crystal  space group  system  measured  theory  remark  result
La₂Fe₂CoPtB₄  C222, no. 21  +0.75% uniaxial strain parallel to [001]  -  r²SCAN  -  N(E) within ~0.2 eV of E_F 0.449 states/eV per atom; total energy per atom referenced to zero strain 0.691 meV per atom; uniaxial tensile stress (negative in compression) 2.170 GPa
Sr₂IrRhZn₄  Amm2, no. 38  strained +3.38% in shear between [001] and [100]  -  HSE  -  N(E) within ~0.2 eV of E_F 0.428 states/eV per atom; total energy per atom referenced to zero strain 1.149 meV per atom; shearing stress 0.503 GPa
TaB  Fm3̄m, no. 225  -  -  LDA  -  N(E) within ~0.2 eV of E_F 0.187 states/eV per atom; mean carrier speed at the Fermi energy 6.219 10⁵ m/s
Y₂Pt₂In  P4/mbm, no. 127  (001) in-plane biaxial strain of -1.5%  -  GGA-PBEsol  doubtful  N(E) within ~0.2 eV of E_F 0.611 states/eV per atom; total energy per atom referenced to zero strain 4.572 meV per atom
Zn₂Al₃  P3̄m1, no. 164  -  -  GGA-PBEsol  -  N(E) within ~0.2 eV of E_F 0.387 states/eV per atom
BaSrMnZn2As2O2  I4mm  -  -  GGA-PBEsol  -  N(E) within ~0.2 eV of E_F 0.356 states/eV per atom; near-E_F spin polarization -75.14 %; maximum atom-resolved spin moment 3.946 Bohr magnetons
Nb₂Ru  I4/mmm, no. 139  -  -  GGA-PBEsol  -  N(E) within ~0.2 eV of E_F 0.914 states/eV per atom; mean carrier speed at the Fermi energy 4.020 10⁵ m/s
Sn₄CdTe₅  I4, no. 79  lattice fixed to that of Sn₄GeTe₅  -  GGA-PBEsol  -  N(E) within ~0.2 eV of E_F 0.130 states/eV per atom
MnRuBr₆  C2/m, no. 12  lattice fixed to that of CuRuBr₆  -  rev-vdW-DF2  -  N(E) within ~0.2 eV of E_F 0.768 states/eV per atom; near-E_F spin polarization -22.52 %; maximum atom-resolved spin moment 3.893 Bohr magnetons
Au₂PBi  I4̄2d, no. 122  -  -  r²SCAN  -  N(E) within ~0.2 eV of E_F 0.472 states/eV per atom
Pt₂S₃  R3̄m, no. 166  under 4.5 GPa  -  rev-vdW-DF2  -  N(E) within ~0.2 eV of E_F 0.253 states/eV per atom
Zr₂NbRh₂  Immm, no. 71  lattice fixed to that of Zr₂NbCo₂  -  HSE  -  N(E) within ~0.2 eV of E_F 0.613 states/eV per atom; Voigt–Reuss–Hill shear modulus 57.00 GPa; modulus of elasticity (Hill average) 159.9 GPa; ν_VRH 0.403; v_L (polycrystal) 6.036 km/s; polycrystalline shear wave velocity 2.436 km/s
C15 ZrFe₂  Fd3̄m, no. 227  (001) in-plane biaxial strain of -1.5%  unstrained ZrFe2 (MgCu2 type, Fd-3m): ordered moment 1.56 μB (for Fe)  LDA  -  N(E) within ~0.2 eV of E_F 1.106 states/eV per atom; near-E_F spin polarization -15.57 %; maximum atom-resolved spin moment 1.574 Bohr magnetons
LaNi₄In  Cmmm, no. 65  -  -  GGA-PBEsol  -  N(E) within ~0.2 eV of E_F 0.622 states/eV per atom
Mg₂Sc₂Co  I4/mmm, no. 139  under 2 GPa  -  GGA-PBEsol  -  N(E) within ~0.2 eV of E_F 0.574 states/eV per atom; near-E_F spin polarization -0.11 %; E_MCA (positive: easy axis, negative: easy plane) 0.001 meV per atom; magneto-crystalline anisotropy energy (MAE) per volume (positive values favour an easy axis) 0.012 MJ/m³; m_L (most magnetic element) 0.032 Bohr magnetons
Zr₂V₃Cr  R3̄m, no. 166  -  -  r²SCAN  -  N(E) within ~0.2 eV of E_F 1.248 states/eV per atom
Ba₄NiAu  C2/m, no. 12  -  -  GGA-PBEsol  -  N(E) within ~0.2 eV of E_F 0.728 states/eV per atom; Voigt–Reuss–Hill shear modulus 6.33 GPa; modulus of elasticity (Hill average) 16.39 GPa; ν_VRH 0.294; v_L (polycrystal) 2.057 km/s; polycrystalline shear wave velocity 1.112 km/s
V₃Ta₅  P4/mmm, no. 123  -  -  r2SCAN+rVV10  -  N(E) within ~0.2 eV of E_F 1.558 states/eV per atom
ReF₆  R3̄, no. 148  -  -  r²SCAN  -  N(E) within ~0.2 eV of E_F 0.774 states/eV per atom; near-E_F spin polarization 100 %; maximum atom-resolved spin moment 0.554 Bohr magnetons
RuCo₂NiAl₂  P3m1, no. 156  under 5 GPa  -  HSE  -  N(E) within ~0.2 eV of E_F 0.273 states/eV per atom; near-E_F spin polarization -20.17 %; maximum atom-resolved spin moment 1.607 Bohr magnetons
LaMnGe  P4/nmm  +1% uniaxial strain along [001]  unstrained LaMnGe (P4/nmm): ordered moment 2.41 μB (for Mn, 280 K, neutron powder diffraction)  LDA  -  N(E) within ~0.2 eV of E_F 1.059 states/eV per atom; near-E_F spin polarization -55.42 %; maximum atom-resolved spin moment 1.570 Bohr magnetons; E_MCA (positive: easy axis, negative: easy plane) 0.212 meV per atom; magneto-crystalline anisotropy energy (MAE) per volume (positive values favour an easy axis) 1.718 MJ/m³; m_L (most magnetic element) 0.021 Bohr magnetons
Bi₂O₂Te  I4/mmm, no. 139  (100) in-plane biaxial strain of +2.4%  -  LDA  -  N(E) within ~0.2 eV of E_F 0.075 states/eV per atom
Ta₂Re₄W  C2/m, no. 12  -  -  r²SCAN  -  N(E) within ~0.2 eV of E_F 0.639 states/eV per atom; Voigt–Reuss–Hill shear modulus 157.5 GPa; modulus of elasticity (Hill average) 405.9 GPa; ν_VRH 0.288; v_L (polycrystal) 5.219 km/s; polycrystalline shear wave velocity 2.845 km/s
Ni₃Au₃Ga₂  Pmmm, no. 47  -  -  LDA  -  N(E) within ~0.2 eV of E_F 0.468 states/eV per atom